Simulation summary

## Ti3TaGa2C2 (P3m1)
DFT-LDA results
remark: doubtful: it includes the strain energy of another functional's geometry
formation energy: -0.82 eV per atom

## NiWO4 (P2/c)
TASK results
remark: not the ground state
largest spin moment on one atom: 1.672 μB
experiment: ordered moment 2.25 μB (single crystal, for Ni, single-crystal neutron diffraction)

## TaFe2Sn (Fm-3m)
PBEsol+DMFT results
remark: not the ground state
largest lasting moment of a d shell in the paramagnet: 0.828 μB
largest instantaneous moment of a d shell: 1.850 μB

## ZrVCu2Ge4 (P4mm), point defect Ga_Ge (next to 4 Cu and 4 V), 1 out of 16
HSE results
substitution energy: -0.09 eV